First-principles data

Q: What does PET-OMAD-S (machine-learned potential) give for Y5PdCu4 (P4/mmm)?
A: The compression modulus is 76 GPa.

Q: What does HSE06 give for the (100) surface of NbZnGa (P4/nmm) (7.3 Å film) (remark: doubtful: it includes the strain energy of another functional's geometry)?
A: The surface energy γ is 2.01 J/m2.

Task: estimate the PBEsol result for a thin (101)-oriented layer of Hf3Zn2In (about 12 Å thick ({301} on the underlying tetragonal axes), with Ag for the outermost Zn).
Answer: average DOS within approximately ±0.2 eV of the Fermi level 0.964 states/eV per atom

Q: What does PBEsol give for Bi2AsS (R-3m)?
A: The average DOS within approximately ±0.2 eV of the Fermi level is 0.459 states/eV per atom and the Fermi velocity averaged over the Fermi surface is 8.647 10⁵ m/s.

Task: estimate the HSE06 result for the (110) surface of Hf2FeCu (Fm-3m) (6.7 Å film).
Answer: calculated band gap 0.00 eV

Q: What does PBEsol give for the (100) surface of RbAgInCl6 (C2) (3.5 Å film)?
A: The average DOS within approximately ±0.2 eV of the Fermi level is 0.370 states/eV per atom.

Task: estimate the PBEsol result for a substitutional Hf impurity at the Zr site (Hf_Zr) in Mg2ZrNi9 (R-3m) (1 in 4).
Answer: average DOS within approximately ±0.4 eV of the Fermi level 1.020 states/eV per atom

Q: What does PBEsol+DMFT give for a substitutional Nb impurity at the Ti site (Nb_Ti) in TiMnFe4 (F-43m) (1 in 4)?
A: The max. long-lived d moment (PM state) is 3.574 Bohr magnetons and the highest instantaneous on-site magnetic moment of the d electrons is 3.732 Bohr magnetons.

Task: estimate the HSE06 result for Ta2CrFe3 (R-3m).
Answer: average DOS within approximately ±0.4 eV of the Fermi level 0.332 states/eV per atom, degree of spin polarisation around EF 37.24 % and maximum spin magnetic moment on a single atom 2.848 Bohr magnetons

Q: What does PBEsol give for the (11-20) surface of LiAgC2 (P-6m2) (5.6 Å film)?
A: The calculated Eg^dir is 1.953 eV.

Task: estimate the PBEsol result for Co7Pt6 (R-3m).
Answer: total magnetic moment per atom 1.16 μB per atom

Task: estimate the r²SCAN result for Cu substituting for Zn in MnZnGa2 (P4/mmm) (1 in 8).
Answer: energy of substitution -0.20 eV

Q: What does PBEsol+D3 give for a two-dimensional structure of Sn3S4Se2?
A: The electron affinity χ is 5.25 eV.

Q: What does r²SCAN-L give for a substitutional Te impurity at the Zn site (Te_Zn) in ilmenite ZnSnO3 (1 in 8)?
A: The calculated widest band gap in the vicinity of the Fermi level is 1.237 eV and the calculated occupied-unoccupied gap is 1.237 eV.
In experiments on undoped ZnSnO3 (R-3), the optical gap is 3.7 eV (at an unstated temperature, by optical absorption).

Q: What does PBEsol give for RhCoHgGa (F-43m)?
A: The average DOS within approximately ±0.4 eV of the Fermi level is 0.881 states/eV per atom, the degree of spin polarisation around EF is -18.51 % and the maximum spin magnetic moment on a single atom is 0.245 Bohr magnetons.

Task: estimate the PBEsol result for a neutral H vacancy (V_H) (2-fold site) in Sr2H3B5O11 (C2) (42-atom cell) (remark: doubtful).
Answer: calculated widest band gap in the vicinity of the Fermi level 5.043 eV